Calculated properties

1. Sr2Co2O5 [Ima2]: AM05 unit cell dimension a 15.891 Å, cell length b 5.381 Å, lattice parameter c 5.345 Å [experimental value: a = 5.47, b = 5.574, c = 15.745 Å (brownmillerite, on the paper's own axes)]
2. AlB2-type UB2: MS2 unit cell dimension a 3.031 Å, lattice parameter c 4.015 Å [experimental value: a = 3.136, c = 3.988 Å (AlB2 type)]
3. rhombohedral Sb2Te3: optB86b-vdW unit cell dimension a 4.312 Å, lattice parameter c 30.369 Å [experimental value: a = 4.264, c = 30.458 Å (tetradymite, 298 K)]
4. α-SnO [P4/nmm]: r2SCAN0 unit cell dimension a 3.771 Å, lattice parameter c 4.982 Å [experimental value: a = 3.796 Å (litharge type (B10))]